Simulation summary

r2SCAN+rVV10 predicts that CsHf₂Br₉ (P2/c) has a ratio of bulk modulus to shear modulus of 1.65, a compressional wave velocity of 2.19 km/s, a transverse acoustic velocity of 1.27 km/s, an average sound velocity of 1.41 km/s, a characteristic Debye temperature Θ of 130 K and a minimum lattice thermal conductivity κ_min of 0.25 W m⁻¹ K⁻¹.
r2SCAN+rVV10 shifted to the HSE06 gap predicts that PuH₂Cl₈ (P-1) has a static refractive index n(0) of 2.17, an ε∞ of 4.72, an optical constant n at 589 nm of 2.55, an optical anisotropy Δn in the long-wavelength limit of 0.109, an optical anisotropy Δn (589 nm) of 0.652 and a direct absorption onset at α = 1 μm⁻¹ of 1.70 eV.
r2SCAN gives Co2SbAs (Pmma) a Co 3d projected DOS at the Fermi level (states/eV per Co atom) of 0.65, a Sb 5s projected DOS at the Fermi level (states/eV per Sb atom) of 0.021, a Sb 5p projected DOS at the Fermi level (states/eV per Sb atom) of 0.23, an As 4s projected DOS at the Fermi level (states/eV per As atom) of 0.022 and an As 4p projected DOS at the Fermi level (states/eV per As atom) of 0.25.
r2SCAN gives Ti₄TaAl₅ (P4/mmm) a Bader partial charge averaged over Ti sites of 0.76 e, a Bader partial charge averaged over Ta sites of -0.28 e and a Bader partial charge averaged over Al sites of -0.55 e.
r2SCAN gives Sr2InSn6 (Immm) a Sr 4d projected DOS at the Fermi level (states/eV per Sr atom) of 0.27, an In 5s projected DOS at the Fermi level (states/eV per In atom) of 0.18, an In 5p projected DOS at the Fermi level (states/eV per In atom) of 0.45, a Sn 5s projected DOS at the Fermi level (states/eV per Sn atom) of 0.060 and a Sn 5p projected DOS at the Fermi level (states/eV per Sn atom) of 0.28.
r2SCAN predicts that Sr3Ir2Ga2 (Pbcm) has a g(EF) of 0.37 per eV per atom.
r2SCAN gives CeGa (Cmcm) a L* of 78, an a* value of -1, a b* value of 7 and a C* (CIELAB color) of 7.
r2SCAN+U gives clinopyroxene LiGe₂VO₆ a largest magnetic moment from the spin density integrated over an atomic sphere of 1.50 μB and an E(best non-AM order) − E(best AM order) of -1.2 meV per magnetic atom. Measurements on it find an ordered moment of 1.14 μB (monoclinic pyroxene, antiferromagnetic, powder, for V, neutron scattering).